Simulation summary

Compound	Symmetry	Theory	Result	experimental value
SrCuGa2	Cmcm	r2SCAN meta-GGA	real dielectric function ε_1(633 nm) -0.10; ε_2 at 633 nm 14	-
stannite-type Ag2FeSnS4	-	r2SCAN meta-GGA	electron density-of-states effective mass 1.2 m₀; effective density of states at the conduction band edge at room temperature 3.3e+19 cm⁻³; energy offset of the next same-spin conduction band 0.14 eV; effective mass of a hole (m*_h) 3.4 m₀; hole density-of-states effective mass 6.2 m₀; N_V (300 K) 3.9e+20 cm⁻³	-
Ca2Ni2GeSi	P4mm	r2SCAN meta-GGA	K_0 67 GPa	-
C10H6N2O2	P-1	r2SCAN+rVV10	electron density-of-states effective mass 5.4 m₀; effective density of states at the conduction band edge at room temperature 3.2e+20 cm⁻³; energy distance from the lowest conduction band to the next 0.19 eV; effective mass of a hole (m*_h) 2.1 m₀; hole density-of-states effective mass 2.6 m₀; N_V (300 K) 1e+20 cm⁻³	-
C14H14Cl2FeN3O3	P-1	r2SCAN+rVV10	C 2p orbital occupancy per atom 2.7; occupied C 2p band center relative to the valence band maximum -5.03 eV; O 2p orbital occupancy per atom 4.7; occupied O 2p band center relative to the valence band maximum -3.55 eV; Cl 3p orbital occupancy per atom 5.6; occupied Cl 3p band center relative to the valence band maximum -1.64 eV	-
Na2ZnSi2O6	Fdd2	r2SCAN meta-GGA	elastic stiffness constant C11 109 GPa; elastic stiffness constant C12 42.4 GPa; elastic stiffness constant C13 49.2 GPa; elastic stiffness constant C22 111 GPa; elastic stiffness constant C23 46.6 GPa; elastic stiffness constant C33 73.1 GPa	-
Sr2AgSi	R3m	r2SCAN+rVV10	free-carrier plasma frequency 2.58 eV; Fermi-surface rms average of v_F 4.66 ×10⁵ m/s; ρ·λ 36.5 ×10⁻¹⁶ Ω m²; ω_p,min 1.96 eV; largest principal value of ω_p 2.84 eV; resistivity scaling figure of merit ρλ for the best axis 31.1 ×10⁻¹⁶ Ω m²	-
tetragonal sodium metatantalate	-	r2SCAN meta-GGA	formation energy per atom -2.9 eV per atom	NaTaO3 (orthorhombic perovskite, Pnma): formation enthalpy -2.856 eV/atom (powder, 298 K, oxide melt solution calorimetry with thermochemical cycle)